Q: What does r2SCAN's bands fitted to HSE06's (with spin-orbit coupling) give for ZrAuGa in F-43m, no. 216 (temperature: 900, bands: hse06, carriers: holes, doping: 19)?
A: The band gap of the bands used, in HSE06 with spin-orbit coupling is 0.79 eV.

Q: What does DFT (PBEsol) give for Ca4RuSi in P4/nmm, no. 129?
A: The density is 2.63 g/cm³ and the states at Fermi level is 1.06 per eV per atom.

Q: What does r2SCAN+rVV10 give for SrLa2Si2O8 in R-3m, no. 166 (remark: without LO-TO splitting)?
A: The highest zone-center phonon is 922 cm-1.

Q: What does HSE06 hybrid DFT give for cubic barium metatitanate?
A: The volume is 12.6 Å³/atom.
Measurements on it find a volume of 13.61 Å³/atom (diffraction).

Task: estimate the r2SCAN meta-GGA result for MgBeTe2 in I-42d, no. 122.
Answer: volume 27.8 Å³/atom

Task: estimate the r2SCAN meta-GGA result for Li2LaGaS4(101) in I-42m, no. 121.
Answer: surface energy 0.62 J/m2

Task: estimate the r2SCAN meta-GGA result for Zr6CN5 in P-31m.
Answer: bulk modulus 252 GPa

Task: estimate the r2SCAN+rVV10 result for ZnIn2SnP4 in P-42m.
Answer: formation energy -0.30 eV/atom

Task: estimate the r2SCAN+rVV10 result for the (100) surface of Ag2Hg in Immm.
Answer: surface energy 1.03 J/m2

Q: What does r2SCAN+rVV10 give for La2RuN3(110) in Immm, no. 71?
A: The work function is 3.41 eV.

Q: What does r2SCAN meta-GGA give for Ca4MgAl10C10 in P-3m1?
A: The magnetic moment is 0.00 μB/atom.

Q: What does r2SCAN+rVV10 give for Zr10Sn3Te3 in P-62m (no spin)?
A: The density is 7.62 g/cm³, the cohesive energy is 5.52 eV/atom and the states at Fermi level is 0.633 per eV per atom.

Q: What does r2SCAN+U give for MnTiSiO5 in C2/c, no. 15?
A: The magnetic moment is 0.00 μB/atom.

Task: estimate the r2SCAN meta-GGA result for the (010) surface of Ta2W3Si10 in C2/m.
Answer: surface energy 2.35 J/m2

Task: estimate the r2SCANh result for Ge3Si in P3m1.
Answer: formation energy 0.02 eV/atom

Task: estimate the HSE06 hybrid DFT result for ordered Ga0.5Al1.5O3 in Cm, no. 8.
Answer: calculated least direct gap 6.11 eV, calculated band gap with spin-orbit coupling 5.85 eV, density 4.23 g/cm³ and energy above competing phases 29 meV/atom
Experiment gives Ga0.5Al1.5O3 (alloy, R-3c) a band gap of 7.88 eV (film, XPS energy-loss onset).

Q: What does r2SCAN meta-GGA give for Ti4GeN2 in Cmcm, no. 63?
A: The density is 5.63 g/cm³, the energy above competing phases is 46 meV/atom, the cohesive energy is 6.01 eV/atom and the states at Fermi level is 0.46 per eV per atom.

Q: What does HSE06 hybrid DFT give for Li2PdC6 in R-3m?
A: The formation energy is 0.79 eV/atom.

Q: What does r2SCAN meta-GGA give for LuCuZnAs2 in P2/m, no. 10?
A: The shear modulus is 46 GPa and the Young's modulus is 119 GPa.

Q: What does HSE06 hybrid DFT give for RhTa5O10F8 in P-1, no. 2?
A: The calculated band gap is 3.71 eV.

Q: What does r2SCAN meta-GGA give for Zn5Ga12O2N14(100) in Pm, no. 6?
A: The surface energy is 1.58 J/m2.

Task: estimate the r2SCAN meta-GGA result for PtAlGe in F-43m, no. 216.
Answer: shear modulus 29 GPa and Young's modulus 81.4 GPa

Q: What does r2SCAN+rVV10 give for PbLa2S4 in I-42d, no. 122?
A: The magnetic moment is 0.00 μB/atom.

Q: What does r2SCAN+U give for GaCrF6 in P312?
A: The volume is 10.9 Å³/atom.